Calculated properties

We ran r2SCAN+U on orthorhombic bismuth manganese trioxide and found that its largest site-resolved magnetic moment is 3.41 μ_B, its saturation magnetisation μ_0M_s is 0.77 T and its energy by which FM order is favored over the best competing order is 22 meV per magnetic atom. In experiments on BiMnO3 (monoclinic distorted perovskite, C2/c), the saturation moment per atom is 0.784 μB (magnetization). In experiments on BiMnO3 (monoclinic perovskite, C2), the ordered moment is 3.2 μB (for Mn, 20 K, neutron powder diffraction).
We ran DFT (r2SCAN) on MgHfAl4 (F-43m) and found that its modulus of rigidity is 52 GPa and its Young's modulus E is 134 GPa.